Calculated properties

We ran r2SCAN+D3(BJ) on In3GaTeSe3 (R3m) (-0.8% uniaxial strain along [11-20]) and found that its mean atomic volume is 29.6 Å³/atom.
When Li2SiTe3 (Imm2) is calculated with DFT (PBEsol), the mean atomic volume is 28.7 Å³/atom.
We ran DFT (r2SCAN) on Rb2LiCdF6 (Fm-3m) (+1% biaxial strain in the (001) plane) and found that its mean atomic volume is 14.9 Å³/atom.
We ran HSE06+D3 on C4H8N2S2 (C2/c) and found that its mean atomic volume is 9.7 Å³/atom. Experimentally, it has a volume of 9.57 Å³/atom (273 K, diffraction).
We ran hybrid DFT (HSE06) on AuPd₂V (Cmcm) (remark: not the ground state; doubtful) and found that its mean atomic volume is 15.7 Å³/atom.
When GaO₄V (Cmcm) (-0.75% uniaxial strain along [100]) is calculated with DFT (r2SCAN), the mean atomic volume is 11.5 Å³/atom.
We ran DFT (r2SCAN) on CoNi₂RuSi₈ (R3̄m) (at 6 GPa) and found that its mean atomic volume is 12.9 Å³/atom.
When P₆Sr (Fddd) (at 2 GPa) is calculated with DFT (PBEsol), the mean atomic volume is 18.9 Å³/atom.
We ran PET-OMat-S+D3(BJ) (machine-learned potential) on BiSe₂ (P1̄) (at 4 GPa) and found that its mean atomic volume is 25.3 Å³/atom.
We ran DFT (PBEsol) on ferroelectric LiNbO₃ and found that its mean atomic volume is 10.5 Å³/atom. Measurements on it find a volume of 10.62 Å³/atom (diffraction).
We ran PET-OMat-S (machine-learned potential) on L12 Mn3Ge (Pm-3m) and found that its mean atomic volume is 12.2 Å³/atom.
We ran PET-OMAD-S+D3(BJ) (machine-learned potential) on As₄Ga₂Sr₃ (C2/c) (+0.8% biaxial strain in the (100) plane) and found that its mean atomic volume is 25.5 Å³/atom.
When CdPb₂SnTe₄ (F222) is calculated with DFT (r2SCAN), the mean atomic volume is 32.5 Å³/atom.
We ran DFT (r2SCAN) on CMn2 (C2/m) (spins up-up-down-down) (remark: doubtful) and found that its mean atomic volume is 10.3 Å³/atom.
We ran r2SCAN+rVV10 on CoS₃Sb (C2/m) and found that its mean atomic volume is 19.9 Å³/atom.
We ran r2SCAN+D3(BJ) on At₃P (R3̄) (+0.75% biaxial strain in the (0001) plane) and found that its mean atomic volume is 41.5 Å³/atom.
We ran hybrid DFT (HSE06) on Nb₅Si₃ (I4/mcm) (+1.5% uniaxial strain along [100]) and found that its mean atomic volume is 16.0 Å³/atom. Experiment gives unstrained Nb5Si3 (I4/mcm) a volume of 16.03 Å³/atom (diffraction).
We ran DFT (PBEsol) on CrO₂Sr (P4/mmm) and found that its mean atomic volume is 13.0 Å³/atom.
We ran OFR2 on RuSe₂ (P4₂/mnm) and found that its mean atomic volume is 20.0 Å³/atom. As measured, RuSe2 (Pa-3) has a volume of 17.41 Å³/atom (diffraction).
When AuKPSe₃ (C2/m) is calculated with DFT (r2SCAN), the mean atomic volume is 27.7 Å³/atom.
When AsRh₄Zn₃ (I4/mmm) is calculated with DFT (PBEsol), the mean atomic volume is 13.3 Å³/atom.
When C₂O₆SrZn (R3̄) is calculated with SOGGA, the mean atomic volume is 11.5 Å³/atom.
We ran OFR2 on Au₂La₃ (R3̄c) and found that its mean atomic volume is 28.9 Å³/atom.
We ran PET-MAD-S 1.6 (machine-learned potential) on CrKLiO₄ (I4̄) (-1% biaxial strain in the (001) plane) and found that its mean atomic volume is 17.1 Å³/atom. In the lab, unstrained CrKLiO4 (Pna21) shows a volume of 15.01 Å³/atom (diffraction).
We ran DFT (PBEsol) on BaHgSi (P6₃/mmc) and found that its mean atomic volume is 28.4 Å³/atom.
When SSb (C2/c) (at 3 GPa) is calculated with rev-vdW-DF2, the mean atomic volume is 24.3 Å³/atom.
When S₄SbSr (P1̄) is calculated with DFT (PBEsol), the mean atomic volume is 24.7 Å³/atom.
When LaMnNP (P4/nmm) (-1.5% biaxial strain in the (001) plane) is calculated with DFT (LDA) (remark: doubtful), the mean atomic volume is 13.8 Å³/atom.
When Ir₁₀TaV (Imm2) (+3.6% biaxial strain in the (001) plane) is calculated with DFT (r2SCAN), the mean atomic volume is 15.1 Å³/atom.
We ran hybrid DFT (HSE06) on Cu₄GeHg₂S₄Se₄Si (P1) (-1.6% biaxial strain in the (010) plane) and found that its mean atomic volume is 21.0 Å³/atom.
We ran DFT (PBEsol) on Al₄CaCuGe₂ (R3̄m) and found that its mean atomic volume is 19.0 Å³/atom.
We ran MACE-MPA-0 (machine-learned potential) on InNi₂PdSb (P3m1) and found that its mean atomic volume is 16.8 Å³/atom.